Crystal & Space group & System & Method & Remark & Magnetic moment per atom [μB/atom] & experiment \\
\hline
K2NiGeO4 & Pc & - & PBE+U & - & 0.25 & - \\
FeCo3 & Pm-3m, no. 221 & - & DFT (PBEsol) & - & 1.87 & - \\
RuCoPtNi & Pmmm & on the lattice of FeCoPtNi & DFT (PBEsol) & doubtful & 0.57 & - \\
Ag2Pt3Ru5 & Cmmm, no. 65 & -1.5% uniaxial strain parallel to [100] & DFT (PBE) & - & 0.11 & - \\
FeCuBaAs2 & F222, no. 22 & - & RPBE & - & 0.00 & - \\
Na2CuF4 & P21/c & +1.5% biaxial strain in the (100) plane & DFT (PBEsol) & - & 0.14 & - \\
CdMnSe2 & Pm & - & rSCAN & - & 0.00 & - \\
NaFeO2 & C2/m & +1.5% biaxial strain in the (001) plane, other dimensions held & LAK & - & 0.00 & unstrained NaFeO2 (R-3m): saturation moment per atom = 1.25 μB (in a saturating field, pulsed-field magnetization to 25 T) \\
CsMn2P6O18 & P-1 & - & r2SCAN meta-GGA & - & 0.33 & - \\
Co3Fe3O8 & R-3m, no. 166 & - & DFT (PBEsol) & - & 0.38 & - \\
spinel CdCr2S4 & Fd-3m & - & r2SCAN+rVV10 & - & 0.86 & saturation moment per atom = 0.793 μB (spinel, single crystal, 4.2 K, vapor transport grown) \\
Cu3Au-type Pt3V & - & - & DFT (PBEsol) & - & 0.32 & saturation moment per atom = 0.0253 μB (Cu3Au type, atomically ordered) \\